Calculations on K$_2$Ni$_2$TeO$_6$ (C2/m, no. 12) with r2SCAN+U yield a shear modulus μ of 47 GPa and a Young's modulus of 120 GPa.
With r2SCANh, we obtain for ordered Cu$_2$ZnSn$_{0.125}$Ge$_{0.875}$S$_4$ (P$\bar{4}$2m, no. 111) a computed band gap including spin-orbit coupling of 1.45 eV, a D$_{calc}$ of 4.43 g/cc and a decomposition energy (negative if stable) of 4 meV per atom.
With DFT-r2SCAN, we obtain for Hf$_5$ZrC$_6$ (C2/m, no. 12) a shear modulus μ of 190 GPa and a Young's modulus of 453 GPa.
With DFT-HSE06, we obtain for thoreaulite (SnTa$_2$O$_6$) a computed VBM–CBM gap of 3.06 eV.
With HSEsol, we obtain for Hg3Cd8GeS12 (P1) a net magnetization of 0.00 Bohr magnetons per atom.
With DFT-r2SCAN, we obtain for Mo$_4$FeB$_3$ (I4/mcm, no. 140) an E$_f$ of -0.39 eV atom⁻¹.
With DFT-r2SCAN, we obtain for a neutral N vacancy in Li2GeN2 (I-42d) a change in total supercell magnetisation on introducing a vacancy of 1 μB.
Calculations on Ba$_{12}$NiRu$_3$O$_{28}$ (P1, no. 1) with DFT-r2SCAN yield a K$_0$ of 69 GPa.
With r2SCAN+U, we obtain for Cr(SO$_4$)F (C2/c, no. 15) a shear modulus μ of 53 GPa and a Young's modulus of 128 GPa.
Calculations on a (111) slab of eta-Mo$_4$Co$_2$C (slab: large) with learned potential, on a structure that it relaxed and DFT didn't yield a carbon adsorption energy predicted by a machine-learning interatomic potential on a structure optimised by the potential rather than by DFT of 1.11 eV, an oxygen adsorption energy predicted by a machine-learning interatomic potential on a structure optimised by the potential rather than by DFT of -1.52 eV and an adsorption energy of C relative to that of O from a machine-learned potential, on a structure relaxed with that potential rather than DFT of 2.63 eV.
With DFT-r2SCAN, we obtain for HfNbGaC (P6$_3$mc, no. 186) a computed VBM–CBM gap of 0.00 eV.
Calculations on Sc$_{17}$Ir$_6$SbO$_{36}$ (P1, no. 1) with r2SCANh yield an E$_f$ of -2.95 eV atom⁻¹.
Calculations on ThSi$_2$ (P6/mmm, no. 191) with RPBE (remark: +1.83 eV on another face) yield a RPBE adsorption energy difference E$_{ads}$(H) − E$_{ads}$(Cl) of 1.58 eV.
Calculations on Gd$_3$Y$_5$O$_{12}$ (P1, no. 1) with DFT-r2SCAN yield a Wulff area fraction of the main facet family of 24 %.
With DFT-r2SCAN, we obtain for TiCuAl (Imma, no. 74) a D$_{calc}$ of 5.30 g/cc, a decomposition energy (negative if stable) of 10 meV per atom, a cohesive energy of 4.45 eV atom⁻¹ and a density of states at the Fermi level of 0.46 per eV per atom.
Calculations on Li$_2$HgSnSe$_4$ (Pc, no. 7) with DFT-r2SCAN yield an electronic part of the relative permittivity at the r²SCAN level of 5.95.
Calculations on Zn2Fe7O12 (I41/amd) with r2SCAN+U yield a computed VBM–CBM gap of 0.26 eV.
Calculations on ScCd$_3$ (P6$_3$/mmc, no. 194) with DFT-r2SCAN yield an E$_f$ of -0.25 eV atom⁻¹.
Calculations on a (100) slab of Ni$_4$Au$_2$Si$_7$ (C2/m, no. 12) (no spin) with DFT-r2SCAN yield a vacuum work function of 4.87 eV.
When Ca2BeSi2O7 (P-421m) is measured, the volume is 11.50 Å³/atom (diffraction). Calculations on Ca$_2$BeSi$_2$O$_7$ (P$\bar{4}$2$_1$m, no. 113) with DFT-r2SCAN yield an atomic volume of 11.4 Å3/atom.
Calculations on Sb(BF$_4$)F$_4$ (P2$_1$/c, no. 14) with r2SCAN+rVV10 yield a computed smallest direct gap of 5.36 eV.
Calculations on TlY6S4 (Cmcm) with DFT-r2SCAN yield an atomic volume of 23.6 Å3/atom.
Calculations on a (20$\bar{1}$) slab of Eu$_{11}$Zn$_6$Sb$_{12}$ (C2/m, no. 12) with DFT-r2SCAN yield a non-dissociative NH$_3$ adsorption energy with the r2SCAN functional of -0.84 eV.
With r2SCAN+rVV10, we obtain for AgZn$_6$InTe$_8$ (P$\bar{4}$2m, no. 111) an atomic volume of 29.4 Å3/atom.
With DFT-r2SCAN, we obtain for a (001) slab of Cu$_2$MgSnSe$_4$ (I$\bar{4}$2m, no. 121) (remark: on (001), next to Cu and Se) an activation barrier E$_a$ for dissociative adsorption of H$_2$(g) calculated with the r2SCAN functional of 1.714 eV, a transition-state (TS) energy for H$_2$ splitting at the r2SCAN level of 1.71 eV and an E$_{ads}$(dissociated H$_2$, adjacent fragments, r2SCAN) of 1.67 eV.
Calculations on ordered GeTe$_{0.75}$S$_{0.25}$ (P2/c, no. 13) with DFT-HSE06 yield a computed smallest direct gap of 0.75 eV and a computed band gap including spin-orbit coupling of 0.64 eV.
With DFT-r2SCAN, we obtain for Ti$_4$GaSi$_7$ (I$\bar{4}$m2, no. 119) a K$_0$ of 136 GPa.
Calculations on the (112) surface of Fe5Ga2Si (I4/mmm) with DFT-r2SCAN yield a surface energy per unit area of 1.69 J/m^2.
Calculations on AgZn$_2$GaSe$_4$ (I$\bar{4}$2m, no. 121) with HSE06 with spin-orbit coupling yield a ΔE$_g$ (smallest vertical gap minus band gap, HSE06 with SOC) of 0.00 eV and an E$_g$(HSE06) − E$_g$(HSE06+SOC) of 0.10 eV.
With DFT-r2SCAN, we obtain for TmSc(BO$_3$)$_2$ (R$\bar{3}$, no. 148) (remark: 4f moments left out) a net magnetization of 0.00 Bohr magnetons per atom.
With DFT-r2SCAN, we obtain for the (102) surface of LaCu2Ge2 (I4/mmm) a surface energy per unit area of 1.18 J/m^2.
With r2SCANh, we obtain for Mg15PdS16 (Im-3m) a computed VBM–CBM gap of 1.72 eV.